{"compound": "beta-BiI", "method": "r2SCAN+D3(BJ)", "V/N [A^3/atom]": 40.9, "experiment": "volume 39.78 Å³/atom (diffraction)"}
{"compound": "CrTiWN3", "space_group": "P3m1", "method": "GGA-PBEsol", "remark": "doubtful", "V/N [A^3/atom]": 9.2}
{"compound": "ordered Hg₀.₅Zn₀.₅Se", "space_group": "P3m1", "system": "-0.5% equibiaxial strain in (0001)", "method": "PET-OMAD-S (machine-learned potential)", "V/N [A^3/atom]": 25.3}
{"compound": "ordered Zr₀.₅Ti₀.₅O₂", "space_group": "R3̄m", "system": "at 1.5 GPa", "method": "rigid-ion Morse (force field)", "V/N [A^3/atom]": 10.5}
{"compound": "In₂Au₂O₃S₃", "space_group": "C2", "method": "GGA-PBEsol", "V/N [A^3/atom]": 17.5}
{"compound": "Ca2V3O8", "space_group": "C2/m", "method": "PBE+U", "V/N [A^3/atom]": 12.5}
{"compound": "TiNi₂AuZn₂", "space_group": "P4mm", "system": "-0.8% equibiaxial strain in (100)", "method": "PET-OMAD-S (machine-learned potential)", "V/N [A^3/atom]": 13.2}
{"compound": "Pb₂ZrTiO₆", "space_group": "P4mm", "system": "-2% equibiaxial strain in (100)", "method": "rev-vdW-DF2", "V/N [A^3/atom]": 13.5}
{"compound": "Pb₄C₃Ge", "space_group": "Amm2", "system": "-3% equibiaxial strain in (010)", "method": "r²SCAN", "V/N [A^3/atom]": 21.2}
{"compound": "KLiTa2O6", "space_group": "R32", "system": "at 3 GPa", "method": "GGA-PBE", "V/N [A^3/atom]": 12.0}
{"compound": "Ga₂Al₃P₃As₂", "space_group": "R3m", "system": "+1.5% equibiaxial strain in (0001)", "method": "PET-OMat-S (machine-learned potential)", "V/N [A^3/atom]": 22.5}
{"compound": "6H-SiC", "system": "initialized in form 1 of P63mc", "method": "AM05", "V/N [A^3/atom]": 10.4, "experiment": "volume 10.36 Å³/atom (6-layer polytype, diffraction)"}
{"compound": "InP", "method": "DFT-LDA", "V/N [A^3/atom]": 24.8, "experiment": "volume 25.03 Å³/atom (diffraction)"}
{"compound": "SnO", "space_group": "Cmc2₁", "method": "DFT-LDA", "remark": "doubtful: it relaxed to a cell whose proportions differ from the given one's by over 8%", "V/N [A^3/atom]": 16.1, "experiment": "volume 19.88 Å³/atom (diffraction)"}
{"compound": "zinc-blende TaN", "method": "MACE-MPA-0 (machine-learned potential)", "V/N [A^3/atom]": 12.6, "experiment": "TaN (P6/mmm): volume 11.28 Å³/atom (diffraction)"}
{"compound": "Sr₄Bi₃", "space_group": "I4̄3d", "system": "+1.2% uniaxial deformation along [111]", "method": "GGA-PBE", "V/N [A^3/atom]": 38.7, "experiment": "unstrained Sr4Bi3 (I-43d): volume 36.81 Å³/atom (diffraction)"}